| compound | symmetry | system | theory | result | experiment |
|---|---|---|---|---|---|
| IGZO | #160 | - | PBE0@PBE | calculated widest gap near the Fermi level 3.617 eV; calculated gap between filled and empty levels 3.617 eV | InGaZnO4 (R-3m): band gap = 3.27 eV (powder, optical gap) |
| diiron arsenide | #129 | (001)-oriented surface, thickness t = 17.3 Å | GGA-PBEsol | mean distance to the nearest neighbour 2.374 Å; distance between the film's outermost nuclei 14.90 Å; shortest distance between two atoms 2.328 Å | - |
| Hf2MoSiC4 | P3m1 | N substituting for C (next to 1 Hf and 3 Mo), 1 in 16 | SCAN | density of states within about 0.4 eV of the Fermi level 0.275 states/eV per atom | - |
| Al₅GaP₃As₃ | #156 | neutral P_Ga, 48-atom supercell, referenced to the pure elements | PET-MAD-S 1.6 (machine-learned potential) | formation energy 2.5 eV | - |